Calculations on MoO$_6$Sr$_3$ in R$\bar{3}$ with mBEEF yield a computed largest gap near E$_F$ of 3.029 eV and a computed E$_{LUMO}$ − E$_{HOMO}$ of 3.029 eV. With r²SCAN+rVV10, we obtain for chalcopyrite CuInTe$_2$ a computed largest gap near E$_F$ of 0.463 eV and a computed E$_{LUMO}$ − E$_{HOMO}$ of 0.463 eV. In the lab, it shows a band gap of 0.96 eV. With mBEEF, we obtain for a lead dopant on a selenium site (Pb$_{\mathrm{Se}}$) (site 2 of 2) in O$_2$Se in Pmc2$_1$ (6.25% Pb-doped) a computed largest gap near E$_F$ of 1.696 eV and a computed E$_{LUMO}$ − E$_{HOMO}$ of 1.158 eV. With r2SCAN meta-GGA, we obtain for a tellurium dopant on an antimony site (Te$_{\mathrm{Sb}}$) in Al$_3$BP$_3$Sb in Amm2 (1 out of 4) a computed largest gap near E$_F$ of 0.977 eV and a computed E$_{LUMO}$ − E$_{HOMO}$ of 0.000 eV. Calculations on a neutral S interstitial in CrSCl in Pmmn (24-atom cell) with sX-LDA yield a computed largest gap near E$_F$ of 1.111 eV, a computed E$_{LUMO}$ − E$_{HOMO}$ of 1.111 eV, a total spin magnetic moment of the cell of 24 μB and a largest local spin magnetic moment μ$_{spin}$ of 3.452 μB. Calculations on a neutral Pb vacancy (next to 3 S and 3 Se) in Mg2Pb3S4Se in C2/m (30-atom cell) with HSE06 hybrid DFT yield a computed largest gap near E$_F$ of 1.210 eV and a computed E$_{LUMO}$ − E$_{HOMO}$ of 0.000 eV. With DD-r²SCANH, we obtain for SrV3O7 in Pmmn a computed largest gap near E$_F$ of 4.453 eV, a computed E$_{LUMO}$ − E$_{HOMO}$ of 4.453 eV and a largest local spin magnetic moment μ$_{spin}$ of 1.041 μB. Calculations on a neutral tellurium vacancy (V$_{\mathrm{Te}}$) (next to 3 Bi and 3 Sb) in BiSb$_2$Te$_3$ in P$\bar{3}$m1 (supercell size: 48 atoms) with revPBE0 (remark: doubtful) yield a computed largest gap near E$_F$ of 0.470 eV and a computed E$_{LUMO}$ − E$_{HOMO}$ of 0.470 eV. With LDA+U, we obtain for ramsdellite-type O$_2$Ti a computed largest gap near E$_F$ of 2.940 eV and a computed E$_{LUMO}$ − E$_{HOMO}$ of 2.940 eV. Experimentally, O2Ti (phase not stated) has a band gap of 3.2 eV (pure). Calculations on chalcopyrite AgGaS$_2$ in I$\bar{4}$2d with rMS-RPBEl yield a computed largest gap near E$_F$ of 1.394 eV and a computed E$_{LUMO}$ − E$_{HOMO}$ of 1.394 eV. In the lab, it shows a band gap of 2.7 eV. Calculations on Mn$_2$O$_7$V$_2$ in P$\bar{1}$ with HSE06 hybrid DFT yield a computed largest gap near E$_F$ of 1.663 eV, a computed E$_{LUMO}$ − E$_{HOMO}$ of 1.663 eV and a largest local spin magnetic moment μ$_{spin}$ of 4.278 μB. When Mn2O7V2 (alpha, triclinic, P-1) is measured, the ordered moment is 5.19 μB (single crystal, for Mn, 4 K, single-crystal neutron diffraction refinement). When Mn2O7V2 (beta, monoclinic thortveitite-like, C2/m) is measured, the band gap is 1.75 eV (powder, UV-vis diffuse reflectance). Calculations on Be substituting for Ga in β-GaSe in P63/mmc (6.25% Be) with HLE17 yield a computed largest gap near E$_F$ of 1.156 eV and a computed E$_{LUMO}$ − E$_{HOMO}$ of 0.000 eV. In experiments on undoped GaSe (hexagonal, P63/mmc), the band gap is 2.09 eV. With DFT-LDA, we obtain for a neutral oxygen vacancy (V$_{\mathrm{O}}$) in BaBiO$_6$Rh in P312 (supercell size: 27 atoms) a computed largest gap near E$_F$ of 0.308 eV and a computed E$_{LUMO}$ − E$_{HOMO}$ of 0.000 eV. With HSE06 hybrid DFT, we obtain for a sulfur dopant on an oxygen site (S$_{\mathrm{O}}$) (next to 1 Nb) in Mg$_3$Nb$_2$O$_8$ in C2/m (1 out of 16) a computed largest gap near E$_F$ of 3.513 eV and a computed E$_{LUMO}$ − E$_{HOMO}$ of 3.513 eV. With r²SCAN+rVV10, we obtain for a chlorine dopant on a sulfur site (Cl$_{\mathrm{S}}$) in stannite Cu$_2$GeS$_4$Zn in I$\bar{4}$2m (5% Cl-doped) a computed largest gap near E$_F$ of 0.340 eV and a computed E$_{LUMO}$ − E$_{HOMO}$ of 0.322 eV. Experiment gives undoped Cu2GeS4Zn (stannite, I-42m) a band gap of 2.25 eV (300 K, direct). Calculations on a tellurium dopant on an antimony site (Te$_{\mathrm{Sb}}$) in Ca$_4$SSb$_2$ in I$\bar{4}$2d (1 out of 8) with SCAN+rVV10 yield a computed largest gap near E$_F$ of 0.600 eV and a computed E$_{LUMO}$ − E$_{HOMO}$ of 0.341 eV.